We ran PET-OMat-S (machine-learned potential) on a (11-20)-oriented Ga2NP surface in P3m1, #156 (3.5 Å slab) and found that its E_surf is 0.24 J m⁻².
When Al3As2Sb in I-4m2 is calculated with revPBE+D3(BJ), the calculated widest band gap in the vicinity of the Fermi level is 1.250 eV and the calculated gap between the highest occupied and lowest unoccupied levels is 1.250 eV.
We ran rVV10 on a neutral Ge monovacancy (site 4 of 4) in ordered Sn0.2Ge0.8Se0.2Te0.8 in Cm, #8 (periodic cell with 30 atoms) and found that its average outward movement of the atoms coordinating the defect site is 0.029 Å and its maximum displacement of a host atom from its unrelaxed position is 0.170 Å.
We ran r²SCAN on the (10-11) surface of C in R-3 (3.9 Å film, hydrogen-capped) and found that its surface formation energy with respect to the bulk and H2 molecules is -1.676 J m⁻².
When the (100) surface of TiAl2 in Cmmm (11.8 Å film) is calculated with PET-OMat-S (machine-learned potential), the E_surf is 1.71 J m⁻².
When a sheet of MoSeTe in R3m (1 layer) is calculated with LDA (remark: doubtful: it includes the strain energy of another functional's geometry), the E_form is -0.36 eV atom⁻¹.
When scandium orthoaluminate (ScAlO3) in R3c, #161 is calculated with LDA (remark: doubtful: it includes the strain energy of another functional's geometry), the E_form is -3.62 eV atom⁻¹.
We ran PBEsol on TiRe2 in P63/mmc and found that its volume per atom is 15.9 A^3/atom.
We ran PBEsol on LiCa3 in Pm-3m, #221 and found that its volumetric mass density is 1.462 g cm⁻³, its mean NN distance is 3.710 Å, its unit cell dimension a is 5.247 Å, its mean nearest-neighbour (NN) distance of calcium for a coordination number of 12 is 3.710 Å and its mean nearest-neighbour (NN) distance of lithium for a coordination number of 12 is 3.710 Å.
When a sheet of NbMoS2Se2 in Pm (2 layers) is calculated with PBE+D3(BJ), the electron work function is 5.68 eV.
We ran optB88-vdW on iridium (Ir) and found that its VRH Poisson's ratio is 0.253, its longitudinal sound velocity vl (polycrystalline) is 5.216 km/s, its polycrystalline shear wave velocity is 3.000 km/s and its elastic-constant Debye temperature TD is 405.3 K. In experiments on Ir (Fm-3m), the Poisson's ratio is 0.26, the longitudinal speed of sound is 5.416 km/s (cubic, 0 K), the transverse speed of sound is 3050 m/s (fcc) and the Debye temperature is 425 K (fcc, 0 K).
When the (100) surface of GeSiO4 in P-421m (6.5 Å film) is calculated with PBEsol, the EA is 5.48 eV.